DFT results

1. hexagonal GaInO₃ (#194): DFT (r2SCAN) minimum optical phonon frequency ω_min at the Γ point (imaginary modes negative) 86.77 cm-1
2. trigonal GeSi₂ (#164), +2.4% uniaxial strain parallel to [11̄00]: DFT-PBEsol minimum optical phonon frequency ω_min at the Γ point (imaginary modes negative) 69.55 cm-1
3. tetragonal lithium niobate (LiNbO₃) (#99), [001]–[110] shear strain: +3.38%: DFT-PBEsol minimum optical phonon frequency ω_min at the Γ point (imaginary modes negative) 164.2 cm-1
4. delta-tungsten mononitride, at the lattice parameters of WC: DFT-PBE minimum optical phonon frequency ω_min at the Γ point (imaginary modes negative) 435.2 cm-1
5. trigonal GaAlN₂ (#156): DFT-PBEsol minimum optical phonon frequency ω_min at the Γ point (imaginary modes negative) 181.3 cm-1, ⟨ε_∞⟩ 5.128, static refractive index n(0) averaged over directions 2.265, birefringence (n_e − n_o) 0.040; vs lab value: Al0.5Ga0.5N (alloy, P63mc): electronic permittivity 4.4 (film, in the basal plane, infrared ellipsometry)
6. wurtzite MgS (P63mc): DFT (r2SCAN) minimum optical phonon frequency ω_min at the Γ point (imaginary modes negative) 91.85 cm-1
7. trigonal K₂PdC₂ (#164): DFT-PBEsol minimum optical phonon frequency ω_min at the Γ point (imaginary modes negative) 52.67 cm-1, ⟨ε_∞⟩ 5.668, static refractive index n(0) averaged over directions 2.381
8. Al4Sb3P (P-43m): PET-OMat-S+D3(BJ) (machine-learned potential) minimum optical phonon frequency ω_min at the Γ point (imaginary modes negative) 62.74 cm-1